{"formula": "B2 YIr", "sg": "Pm-3m", "xc": "r²SCAN", "shear modulus [GPa]": 46, "Young's modulus [GPa]": 124}
{"formula": "chalcopyrite AgGaSe2", "xc": "r²SCANh, of the electrons alone, at long wavelengths", "birefringence": 0.032, "refractive index": 2.646, "experiment": "size of the birefringence 0.033 (single crystal, negative (ne < no)), refractive index 2.57 (chalcopyrite)"}
{"formula": "LaBi2O4I", "sg": "P4/mmm", "xc": "HSE", "highest vibration at Γ, without the longitudinal shift, in HSE06 [cm⁻¹]": 515, "strength of the strongest infrared line in HSE06 [km/mol per formula unit]": 5464, "strength per volume of all the infrared lines in HSE06 [km/mol per Å³]": 52.03, "share of the strongest infrared line in the strength of all, in HSE06 [%]": 67, "frequency of the strongest infrared line in HSE06 [cm⁻¹]": 244}
{"formula": "In2MoO6", "sg": "P42/mnm", "xc": "r²SCAN+rVV10", "bulk modulus [GPa]": 195}
{"formula": "Sr3In2P4", "sg": "Pnnm", "case": "temperature: 600, carriers: holes, doping: 19", "xc": "r²SCAN", "ratio of the best axis's peak power factor with holes at 600 K by AMSET to the worst axis's at that doping": 4.6, "peak figure of merit with holes at 600 K for an assumed lattice": 0.27, "holes' deformation potential [eV]": 2.4, "electronic permittivity, as AMSET was given it": 8.5}
{"formula": "Zr4Zn2O", "sg": "C2/m", "xc": "r²SCAN, with independent particles", "film's extinction coefficient k at 193 nm": 1.67, "film's refractive index n at 193 nm": 1.61, "thickness for an optical density of 3 at 193 nm [nm]": 65}
{"formula": "Li4Mn3Ti5O16", "sg": "P1", "xc": "r²SCAN+U", "bulk modulus [GPa]": 121}
{"formula": "CdGa4As4S", "sg": "Cm", "xc": "r²SCANh", "calculated least direct gap [eV]": 1.49, "calculated band gap with spin-orbit coupling [eV]": 1.42, "density [g/cm³]": 5.20, "energy above competing phases [meV/atom]": 25}
{"formula": "Hf2Si", "sg": "I4/mcm", "xc": "the Boltzmann equation for a metal (on r²SCAN's electron-phonon coupling, with PBEsol's spin-orbit correction)", "mean free path of electrons at 300 K in r2SCAN, with any correction for spin-orbit coupling [nm]": 10.1, "phonon-limited resistivity at 300 K [μΩ cm]": 24.37, "resistivity at 300 K of a square wire 8 nm wide in r2SCAN, with any correction for spin-orbit coupling [μΩ cm]": 23.0, "Drude lifetime of the electrons at 300 K in r2SCAN, with any correction for spin-orbit coupling [fs]": 16.7, "ratio of the highest to the lowest resistivity by direction in r2SCAN, with any correction for spin-orbit coupling": 2.38, "phonon-limited resistivity at 300 K along the best direction in r2SCAN, with any correction for spin-orbit coupling [μΩ cm]": 14.95}
{"formula": "Mg2InAsN4", "sg": "Pmn21", "xc": "r²SCAN", "density [g/cm³]": 4.79, "energy above competing phases [meV/atom]": -12, "cohesive energy [eV/atom]": 4.01}
{"formula": "BiIn3S6(101) surface", "sg": "P21/m", "xc": "r²SCAN+rVV10", "surface energy [J/m2]": 0.4}
{"formula": "Li2MnCrO4", "sg": "C2/c", "xc": "r²SCAN", "largest atomic moment [μB]": 3.22, "magnetisation [T]": 0.00, "lead of parallel spins over the best other order [meV per magnetic atom]": -69}
{"formula": "Ag2ZnSiO4", "sg": "Pc", "case": "temperature: 300", "xc": "HSE", "lattice thermal conductivity along c at 300 K by the Boltzmann equation in HSE06 [W/(m K)]": 1.09}
{"formula": "K2SnBi", "sg": "Pbcm", "xc": "r²SCAN", "net magnetic moment [μB/atom]": 0.0}
{"formula": "Ti2Si(332) surface", "sg": "I4/mcm", "xc": "r²SCAN", "surface energy [J/m2]": 2.4}
{"formula": "Pd8Te", "sg": "I4/mmm", "xc": "r²SCAN", "ratio of the second-greatest to the greatest of the three principal plasma energies": 0.91, "share of sunlight that a flat surface absorbs [%]": 29, "transmittance of daylight through a film 10 nm thick [%]": 24, "plasmonic quality −ε1/ε2 at 633 nm": 0.77, "reflectance at 633 nm [%]": 70, "contrast of the reflectance between polarisations at 633 nm [points]": 1}
{"formula": "Zr5Al3(100) surface", "sg": "I4/mcm", "xc": "r²SCAN", "surface energy [J/m2]": 2.0}
{"formula": "HoGeSi(041) surface", "sg": "Cmcm", "xc": "r²SCAN", "work function [eV]": 4.3}
{"formula": "ordered Mg0.5Zn0.5S", "sg": "Pna21", "xc": "r²SCANh", "formation energy [eV/atom]": -1.3}
{"formula": "SrBON", "sg": "R-3c", "xc": "r²SCAN", "formation energy [eV/atom]": -2.2}
{"formula": "SrAg4Si2", "sg": "Cmmm", "xc": "r²SCAN, for the best-conducting or the mean polarisation", "remark": "above a zero of ε1 at 7.95 eV that is too damped to count", "energy of the lowest plasmon for the best-conducting or the mean polarisation [eV]": 11.43}
{"formula": "CuPO3F", "sg": "P21/c", "xc": "r²SCAN+U", "net magnetic moment [μB/atom]": 0.0}
{"formula": "Ag8GeS6", "sg": "Pna21", "xc": "r²SCAN", "formation energy [eV/atom]": -0.2, "experiment": "formation enthalpy -288 kJ/mol (at 298 K, by electromotive force measurements)"}
{"formula": "PrAgAl2(01-15) surface", "sg": "R-3m", "xc": "r²SCAN", "work function [eV]": 3.4}